Calculated properties

hexagonal dilithium peroxide (space group P6_3/mmc, #194), +0.8% uniaxial strain along [11-20]; PBE; atomic volume: 8 Å^3/atom [experiment: unstrained LiO (P63/mmc): volume 8.37 Å³/atom (diffraction)]
tungsten disulphide, sheet, -0.75% biaxial strain in its plane; MACE-MPA-0 (machine-learned potential); strain energy: 1.791 meV/atom; avg. in-plane σ2D (tension > 0): -1.339 N/m
FeB-type titanium monosilicide, +2% uniaxial strain along [010]; PBEsol; N(E) within ~0.2 eV of EF: 0.278 states/eV per atom
Ge3Si3N8 (space group R3, #146); r2SCAN; theoretical band gap: 3.6 eV
quartz (silicon dioxide) (space group P3_221, #154), -1.5% biaxial strain in the (11-20) plane; PBEsol (remark: doubtful); orientationally averaged effective hole mass (harmonic average): 3.097 m_e
HgZn3Se2Te2 (space group Pmm2, #25), +0.5% uniaxial strain along [100]; WC (remark: doubtful: the gap is so narrow that the bands may be inverted); orientationally averaged effective hole mass (harmonic average): 0.088 m_e
Ga2B3N3Sb2 (space group Cm, #8); PBE; first-shell ⟨d⟩ at the Sb site: 2.328 Å
Pb2CuS3 (space group P-6, #174); LDA (remark: doubtful: it includes the strain energy of another functional's geometry); E_form: -0.1 eV/atom
CdZn4S5 (space group I-4m2, #119); PBEsol; theoretical direct band gap: 1.536 eV [experiment: CdZn4S5 (alloy, F-43m): band gap 3.25 eV (film, 190 nm, optical absorption)]
MnZn2O3 (space group Cm, #8); PBEsol; net magnetic moment μ: 0.0 μB/atom
VMoSe3S (space group P3m1); optB86b-vdW; net magnetic moment μ: 0.1 μB/atom
Ca6Cr5O15 (space group P1); PBE+U; E_form: -2.7 eV/atom